First-principles data

We ran DFT (PBE) on Heusler TiRu2Al (Fm-3m) and found that its cell volume per atom is 14.2 Å³ per atom.

When YCr3Fe9 (Imm2) is calculated with DFT (PBE), the cell volume per atom is 12.5 Å³ per atom.

We ran DFT (PBE) on NbTi₂Hf₂N₅ (R3m) ((0001)-plane biaxial strain: +0.5%) and found that its cell volume per atom is 10.7 Å³ per atom.

When KBi2 (Fd-3m) is calculated with r2SCAN meta-GGA, the cell volume per atom is 36.2 Å³ per atom.

We ran DFT-LDA on CuHgSBr (Pmma) (+3% biaxial strain in the (100) plane) (remark: doubtful: it relaxed to a cell whose proportions differ from the given one's by over 8%) and found that its cell volume per atom is 22.5 Å³ per atom. As measured, unstrained CuHgSBr (Pmma) has a volume of 23.77 Å³/atom (diffraction).

When VWCN (Pmm2) (external pressure of 4 GPa) is calculated with PET-MAD-S 1.6 (machine-learned potential), the cell volume per atom is 9.5 Å³ per atom.

We ran SevenNet-0 (machine-learned potential) on InCuAgPd₃ (P6̄m2) (external pressure of 2.5 GPa) and found that its cell volume per atom is 15.9 Å³ per atom.

We ran DFT (PBEsol) on MgCuSe₂ (R3m) (+1% [0001] uniaxial strain) and found that its cell volume per atom is 22.9 Å³ per atom.